Calculated properties

Compound  Space group  System  experimental value  Functional  Result
SnO  -  sheet, +0.8% biaxial strain in its plane  -  MACE-MPA-0 (machine-learned potential)  lowest ω_opt(Γ) (< 0 if imaginary) 77.92 1/cm
NiCoHf₂Si₂  No. 160  +1% uniaxial strain along [0001]  -  PBEsol  mean strain normal to the load axis -0.373 %
GeS  -  sheet, +1.6% uniaxial strain in its plane, at right angles to a shortest lattice vector  -  WC  conduction-band effective mass 0.19 m0
ThAsSe  No. 129  -  band gap = 0 eV (metallic, no gap)  PBEsol  calculated E_gap 0.00 eV
Cu₄Ni  No. 166  -2.4% uniaxial strain along [0001]  -  PBEsol  length of lattice vector a 2.511 Å; lattice parameter c 29.99 Å; ρ 9.517 g/cm3; mean nearest-neighbour (NN) spacing 2.462 Å; min. Ni–1NN distance 2.448 Å; longest Ni–X distance (X = first-shell neighbor) 2.511 Å
CoFe₇  No. 12  -  -  PBE  DOS near EF (about ±0.2 eV) 0.792 states/eV per atom; near-EF spin polarization 27.53 %; largest on-site spin moment 2.446 μ_B
Ti₂SrBaO₆  No. 123  +1.5% biaxial strain in the (001) plane  Ti2SrBaO6 (alloy, Pm-3m): smallest direct gap = 3.96 eV (film, optical transmittance)  r2SCAN  calculated direct band gap 2.311 eV
Ti₂N₂ClBr  No. 25  -  -  HSE06  calculated direct band gap 1.538 eV
gamma′-Fe₄C  -  -  -  RPBE  net magnetization 1.64 Bohr magnetons per atom
Si2SeCTe5  P3m1  at 1 GPa  -  rev-vdW-DF2  volumetric change -2.308 %
CoSb₆Se₂  No. 189  -  -  LDA  ρ 7.553 g/cm3; mean nearest-neighbour (NN) spacing 2.834 Å; length of lattice vector a 7.988 Å; lattice parameter c 3.770 Å; mean distance between the selenium site and the 9 closest atoms 3.166 Å
B2 ZnY  -  -1% biaxial strain in the (111) plane  unstrained ZnY (Pm-3m): volume = 22.56 Å³/atom (diffraction)  PET-MAD-S 1.6 (machine-learned potential)  atomic volume 22.4 A^3/atom
Ge4SnSiN8  R3m  +1% biaxial strain in the (0001) plane  -  PBEsol  atomic volume 10.4 A^3/atom
Ga5ScN6  R3  -  -  GFN1-xTB (tight binding)  modulus of rigidity (Hill average) 42.01 GPa; Young's modulus (Voigt–Reuss–Hill average) 110.8 GPa; second-order elastic constant C11 166.2 GPa; second-order elastic constant C12 77.42 GPa; second-order elastic constant C13 61.36 GPa; second-order elastic constant C33 187.7 GPa
ZrHfGeSiO₈  No. 2  -  -  PET-MAD-S 1.6 (machine-learned potential)  atomic volume 10.6 A^3/atom
Br₂Cl₃F₃  No. 8  -  -  PET-MAD-S 1.6+D3(BJ) (machine-learned potential)  lowest ω_opt(Γ) (< 0 if imaginary) 22.47 1/cm
rutile VO2  P42/mnm  -1.2% uniaxial strain along [001]  unstrained VO2 (phase not stated): band gap = 0.6 eV (insulating phase)  PBE  calculated E_gap 0.00 eV
AgMg2GaSe4  Pmn21  +3.6% biaxial strain in the (010) plane  -  CHGNet 0.3.0 (machine-learned potential)  strain energy 9.069 meV/atom; mean in-plane stress (negative in compression) 1.679 GPa
ZrSi₂O₆  No. 21  -  -  PBEsol  length of lattice vector a 5.188 Å; b-axis lattice constant 9.919 Å; lattice parameter c 6.011 Å; ρ 2.613 g/cm3; mean nearest-neighbour (NN) spacing 1.660 Å; min. Si–1NN distance 1.621 Å
LiMgZnMn3O8  R3m  -2.25% biaxial strain in the (0001) plane  -  optB88-vdW  net magnetization 0.57 Bohr magnetons per atom
ordered Hf₀.₂₅Zr₀.₇₅O₂  No. 115  -  -  MACE-MPA-0+D3(BJ) (machine-learned potential)  atomic volume 11.4 A^3/atom
ordered InSb₀.₂₅P₀.₇₅  No. 215  +2.4% biaxial strain in the (001) plane  -  PBE  atomic volume 29.6 A^3/atom
Ti2Mo3Ni  Cm  -  -  MACE-MPA-0 (machine-learned potential)  lowest ω_opt(Γ) (< 0 if imaginary) -54.08 1/cm
In₄P₂AsSb  No. 6  +1.5% uniaxial strain along [001]  -  r2SCAN  atomic volume 28.9 A^3/atom